## Mg2TiGeO6 [C2/m]
rigid-ion Morse (force field) results
average volume per atom: 9.7 Å^3/atom

## CuPdSn8 [No. 21]
DFT-r2SCAN results
minimum optical phonon frequency ω_min at the Γ point (imaginary modes negative): 38.56 cm⁻¹

## LaPdCuZn [No. 160], -2.4% biaxial strain in the (11-20) plane
HISS results
average DOS within approximately ±0.2 eV of the Fermi level: 0.446 states/eV per atom
average vF: 6.307 10⁵ m/s
direction-averaged in-plane stress σip (positive for tension): -3.269 GPa

## BaAuSn [P63/mmc]
DFT-PBEsol results
average volume per atom: 30.7 Å^3/atom

## AlSb [No. 136]
DFT-r2SCAN results
remark: without LO-TO splitting
maximum zone-center phonon frequency (no LO-TO splitting): 330 cm⁻¹
experiment: AlSb (F-43m): highest zone-centre phonon 319 cm⁻¹ (infrared reststrahlen reflectivity)

## HfPd6Zn [No. 123]
DFT-PBEsol results
bulk elastic modulus: 190 GPa

## MgHg4SeTe4 [No. 44]
GAM results
E_f: -0.15 eV atom⁻¹

## K2SnHfSe4 [No. 10]
r2SCAN+SOC results
average volume per atom: 28.2 Å^3/atom

## TaZnAl2 [No. 119]
LAK results
average volume per atom: 15.9 Å^3/atom

## In2GaAlP4 [No. 156], at 4 GPa
optB88-vdW results
average volume per atom: 22.5 Å^3/atom

## CaMgZn2Al2 [P-3m1]
DFT-r2SCAN results
average DOS within approximately ±0.2 eV of the Fermi level: 0.335 states/eV per atom
intraband plasma frequency ωp (isotropic average): 5.177 eV
Drude ħω_p (ab-plane component): 5.252 eV
Drude plasma energy ħω_p along the c axis: 5.025 eV
orientation-averaged ρλ product: 16.13 10⁻¹⁶ Ω m²
ρ0λ within the basal plane: 15.33 10⁻¹⁶ Ω m²

## SrYSi [No. 129]
DFT-PBEsol results
E_f: -0.45 eV atom⁻¹

## Rb2LiLuF6 [No. 225]
DFT-PBEsol results
average volume per atom: 15.1 Å^3/atom

## NbMoN [No. 129], -2% biaxial strain in the (001) plane
DFT-HSE06 results
calculated Eg: 0.00 eV

## SrAg5Zn [No. 119]
DFT-PBEsol results
bulk elastic modulus: 81 GPa

## CaAuCd3 [No. 107]
DFT-r2SCAN results
remark: without LO-TO splitting
maximum zone-center phonon frequency (no LO-TO splitting): 157 cm⁻¹